First-principles data

r2SCAN meta-GGA run on HfCuIn2 in P4/mmm, #123 finished: atomic volume = 19.0 Å^3/atom
r2SCAN meta-GGA run on Ca2Zn3Ga in Fmmm finished: atomic volume = 21.4 Å^3/atom
r2SCAN meta-GGA run on alpha-Zr in P63/mmc finished: atomic volume = 23.5 Å^3/atom [observed: volume = 23.28 Å³/atom (diffraction)]
r2SCAN meta-GGA run on SrMg2In2 in P4/nmm finished: atomic volume = 28.1 Å^3/atom
r2SCAN meta-GGA run on Sr5Zr3F22 in P21212, #18 finished: atomic volume = 13.5 Å^3/atom [observed: volume = 13.49 Å³/atom (diffraction)]
r2SCAN meta-GGA run on Ir6Ga5Al in Immm, #71 finished: atomic volume = 13.8 Å^3/atom
r2SCAN meta-GGA run on Rb4RhO4 in I4/m, #87 finished: atomic volume = 23.6 Å^3/atom
r2SCAN+rVV10 run on NaCuTeSe3 in P21/m, #11 finished: atomic volume = 23.8 Å^3/atom
r2SCAN+rVV10 run on Pb2Cu(OH)2Br3 in I41/acd, #142 finished: atomic volume = 19.7 Å^3/atom [observed: volume = 19.89 Å³/atom (298 K, diffraction)]
r2SCAN meta-GGA run on Ba2LaAg3O6 in P4/mmm finished: atomic volume = 17.6 Å^3/atom
r2SCAN+rVV10 run on Rb2UAs2Se6 in C2/m, #12 finished: atomic volume = 32.7 Å^3/atom
r2SCAN+rVV10 run on Cs3LuAs2 in Ibam finished: atomic volume = 41.0 Å^3/atom
r2SCAN+U run on NiFe(PO4)2 in P21/m, #11 finished: atomic volume = 11.0 Å^3/atom
r2SCAN meta-GGA run on MgSc2S4 in Pnma, #62 finished: atomic volume = 21.3 Å^3/atom [observed: MgSc2S4 (Fd-3m): volume = 21.43 Å³/atom (diffraction)]
r2SCAN+rVV10 run on Cs2SnTe2Se in C2/m, #12 finished: atomic volume = 44.2 Å^3/atom
r2SCAN meta-GGA run on ScAgAu2Zn2 in P-3m1, #164 finished: atomic volume = 17.1 Å^3/atom
r2SCAN meta-GGA run on Mn2FeGe in P4/mmm finished: atomic volume = 13.1 Å^3/atom
r2SCAN meta-GGA run on V2Fe3Ni3 in Pmmm, #47 finished: atomic volume = 11.4 Å^3/atom
r2SCAN meta-GGA run on KNbV2O8 in Pnma, #62 finished: atomic volume = 15.2 Å^3/atom
r2SCAN meta-GGA run on Ni2AuIn in P4/mmm finished: atomic volume = 14.4 Å^3/atom
r2SCAN+U run on Li2MoOF5 in Cm, #8 finished: atomic volume = 10.6 Å^3/atom
r2SCAN meta-GGA run on Zr2VNi9 in P4/mmm, #123 finished: atomic volume = 12.2 Å^3/atom
r2SCAN+rVV10 run on C17H16N2O3 in P-1, #2 finished: atomic volume = 8.8 Å^3/atom
r2SCAN meta-GGA run on Sr3Ir4Ge4 in Immm, #71 finished: atomic volume = 21.0 Å^3/atom